* ScCo$_{2}$Sn (Fm$\bar{3}$m), P = 5 GPa: DFT-PBEsol electronic density of states near the Fermi level (within about 0.2 eV) 0.383 states/eV per atom, average Fermi velocity 4.012 10⁵ m/s, spin polarization P close to the Fermi level 74.76 %, largest on-site spin moment 0.612 μB [expt.: ScCo2Sn (Fm-3m) at ambient pressure: ordered moment = 0.55 μB (for Co, magnetization at 5 K)]
* ScTaB4 (Immm): r2SCAN+SOC electronic density of states near the Fermi level (within about 0.2 eV) 0.119 states/eV per atom
* HfRh2Cu (Fm-3m): DFT-HSE06 electronic density of states near the Fermi level (within about 0.2 eV) 0.428 states/eV per atom, average Fermi velocity 5.945 10⁵ m/s, G$_{VRH}$ 66.82 GPa, modulus of elasticity (Hill average) 180.0 GPa, elastic constant C$_{11}$ 244.6 GPa, elastic constant C$_{12}$ 171.1 GPa
* Sr$_{4}$Zn (Pm$\bar{3}$m): DFT-HSE06 (remark: doubtful) electronic density of states near the Fermi level (within about 0.2 eV) 1.401 states/eV per atom
* HfZrTi$_{2}$As$_{2}$ (I4mm), P = 5 GPa: DFT (LDA) electronic density of states near the Fermi level (within about 0.2 eV) 0.495 states/eV per atom
* Co$_{3}$Ni$_{2}$ (C2/m): DFT-PBEsol electronic density of states near the Fermi level (within about 0.2 eV) 0.971 states/eV per atom, spin polarization P close to the Fermi level -66.92 %, G$_{VRH}$ 121.6 GPa, modulus of elasticity (Hill average) 311.9 GPa, largest on-site spin moment 1.683 μB, Poisson's ratio from the Hill-averaged bulk and shear moduli 0.282
* TaAl$_{5}$ (Cm): DFT-r2SCAN electronic density of states near the Fermi level (within about 0.2 eV) 0.340 states/eV per atom, isotropically averaged Drude plasma energy 5.905 eV, directionally averaged resistivity–mean free path product 11.91 10⁻¹⁶ Ω m²
* Mg$_{3}$HfPd$_{4}$ (P4/mmm): mBEEF electronic density of states near the Fermi level (within about 0.2 eV) 0.436 states/eV per atom